Simulation summary

## Hg4Zn3Se2Te5 in Cm, Ga substituting for Hg (site 3 of 4), 1 in 12
r2SCAN meta-GGA results
a-axis length: 7.623 Å
b lattice parameter: 4.437 Å
c-axis length: 25.45 Å
average bond length at the dopant site (4 nearest neighbors): 2.598 Å
change in average atomic volume: -0.385 %

## ordered Sr0.5Ca0.5ZnSi in P-3m1
r2SCAN meta-GGA results
a-axis length: 4.237 Å
c-axis length: 8.642 Å
density: 3.889 g/cm^3
average distance from each atom to its closest neighbor: 2.715 Å
shortest interatomic distance d_min: 2.446 Å

## Sc3CuZn3Si2 (scandium copper zinc silicide) in P31m, Sn substitutional on Si (Sn_Si), 1-in-6 replacement
r2SCAN meta-GGA results
a-axis length: 6.491 Å
c-axis length: 4.085 Å
average bond length at the dopant site (9 nearest neighbors): 2.811 Å
change in average atomic volume: 2.526 %

## KAuBr3 (potassium gold bromide) in C2/m
r2SCAN meta-GGA results
a-axis length: 12.13 Å
b lattice parameter: 7.273 Å
c-axis length: 8.364 Å
density: 4.796 g/cm^3
average distance from each atom to its closest neighbor: 2.631 Å
conventional-cell β: 116.8 degrees

## ordered Mg0.25Cd0.25Zn0.5Te in R3m
r2SCAN meta-GGA results
a-axis length: 4.455 Å
c-axis length: 43.98 Å

## Au6CuAl2 intermetallic in Fmmm
r2SCAN meta-GGA results
a-axis length: 4.137 Å
b lattice parameter: 11.29 Å
c-axis length: 12.46 Å
density: 14.84 g/cm^3
average distance from each atom to its closest neighbor: 2.659 Å
shortest interatomic distance d_min: 2.642 Å

## Mg2Pd3Sn2 intermetallic in R3m, Cd substitutional on Pd (Cd_Pd) (site 2 of 3), 1-in-12 replacement
r2SCAN meta-GGA results
a-axis length: 4.557 Å
c-axis length: 22.00 Å
average bond length at the dopant site (11 nearest neighbors): 2.973 Å
change in average atomic volume: 2.389 %

## Li4NpO5 (lithium neptunium oxide) in I4/m
DFT (PBEsol) results
a-axis length: 6.648 Å
c-axis length: 4.391 Å
measured: a = 6.7, c = 4.42 Å (298 K, powder neutron diffraction)

## Sb2Se2Te in R3m
r²SCAN+rVV10 results
a-axis length: 4.117 Å
c-axis length: 29.58 Å
measured: a = 4.112, c = 29.495 Å (diffraction)

## Ti3ZnAl in C2/c, In substituting for Al, 1 in 6
r2SCAN meta-GGA results
a-axis length: 3.938 Å
b lattice parameter: 20.86 Å
c-axis length: 3.939 Å
average bond length at the dopant site (12 nearest neighbors): 2.889 Å
change in average atomic volume: 1.286 %

## Li2SnI4 (lithium tin iodide) in P-1
DFT (PBEsol) results
a-axis length: 4.393 Å
b lattice parameter: 7.312 Å
c-axis length: 8.145 Å

## In4Ga3As7 (indium gallium arsenide) in Cm, Al substitutional on In (Al_In) (site 3 of 4), 1-in-12 replacement
r2SCAN meta-GGA results
a-axis length: 18.16 Å
b lattice parameter: 4.167 Å
c-axis length: 10.22 Å
average bond length at the dopant site (4 nearest neighbors): 2.470 Å
change in average atomic volume: -1.069 %

## CoCu3Al4 intermetallic in P4/mmm, Si substitutional on Al (Si_Al) (next to 6 Al and 8 Cu), 1-in-16 replacement
r2SCAN meta-GGA results
a-axis length: 2.920 Å
c-axis length: 11.73 Å
average bond length at the dopant site (14 nearest neighbors): 2.702 Å
change in average atomic volume: -0.147 %

## YAg8Al4 intermetallic in C2/m, Pb substitutional on Ag (Pb_Ag) (12-fold site), 1-in-16 replacement
DFT (PBEsol) results
a-axis length: 10.81 Å
b lattice parameter: 9.132 Å
c-axis length: 5.357 Å
average bond length at the dopant site (12 nearest neighbors): 3.017 Å
change in average atomic volume: 2.784 %

## PtSSe in R-3m, Rh substitutional on Pt (Rh_Pt), 1-in-8 replacement
r²SCAN+D3(BJ) results
a-axis length: 3.618 Å
c-axis length: 31.42 Å
average bond length at the dopant site (6 nearest neighbors): 2.426 Å
change in average atomic volume: -2.266 %

## Zn4As2Se in Cmcm, Sb substitutional on Zn (Sb_Zn) (4-fold site), 1-in-16 replacement
DFT (PBEsol) results
a-axis length: 6.763 Å
b lattice parameter: 11.11 Å
c-axis length: 7.945 Å
average bond length at the dopant site (4 nearest neighbors): 2.978 Å
change in average atomic volume: 2.886 %

## ordered Cd0.5Zn0.5Se0.25Te0.75 in Pm
r2SCAN meta-GGA results
a-axis length: 6.229 Å
b lattice parameter: 4.398 Å
c-axis length: 8.810 Å

## Fe5Co3Pt8 intermetallic in Pm, Ru substitutional on Fe (Ru_Fe) (site 3 of 5), 1-in-10 replacement
r2SCAN meta-GGA results
a-axis length: 5.426 Å
b lattice parameter: 3.749 Å
c-axis length: 11.17 Å
average bond length at the dopant site (12 nearest neighbors): 2.707 Å
change in average atomic volume: 0.489 %

## A15 Nb3Si in Pm-3n, Bi substituting for Si, 6.25% Bi
r2SCAN meta-GGA results
a-axis length: 5.116 Å
average bond length at the dopant site (12 nearest neighbors): 2.973 Å
change in average atomic volume: 1.040 %

## RuCuSn4 intermetallic in Fmmm, Pb substitutional on Sn (Pb_Sn), 1-in-16 replacement
r2SCAN meta-GGA results
a-axis length: 9.357 Å
b lattice parameter: 9.405 Å
c-axis length: 11.09 Å
average bond length at the dopant site (13 nearest neighbors): 3.214 Å
change in average atomic volume: 0.877 %

## Ba2Ag5BiS6 (barium silver bismuth sulfide) in C2/m, As substitutional on S (As_S) (next to 3 Ag, 2 Ba and 1 Bi), x_As = 8.33%
r2SCAN meta-GGA results
a-axis length: 13.99 Å
b lattice parameter: 4.247 Å
c-axis length: 11.32 Å
average bond length at the dopant site (6 nearest neighbors): 2.904 Å
change in average atomic volume: 1.058 %

## Ca3Mg7Zn4 intermetallic in C2/m, In substitutional on Mg (In_Mg) (3-fold site), 1-in-21 replacement
r2SCAN meta-GGA results
a-axis length: 16.84 Å
b lattice parameter: 4.443 Å
c-axis length: 10.61 Å
average bond length at the dopant site (3 nearest neighbors): 2.815 Å
change in average atomic volume: -0.264 %

## Zr2Zn3In3 in Pmmm, Mo substituting for Zr, 1 in 8
r2SCAN meta-GGA results
a-axis length: 4.224 Å
b lattice parameter: 4.225 Å
c-axis length: 8.391 Å
average bond length at the dopant site (12 nearest neighbors): 2.934 Å
change in average atomic volume: -1.567 %

## ZrTiF6 in R-3m, Nb substituting for Zr, 1 in 4
DFT (PBEsol) results
a-axis length: 5.724 Å
c-axis length: 14.01 Å
average bond length at the dopant site (6 nearest neighbors): 2.038 Å
change in average atomic volume: -1.019 %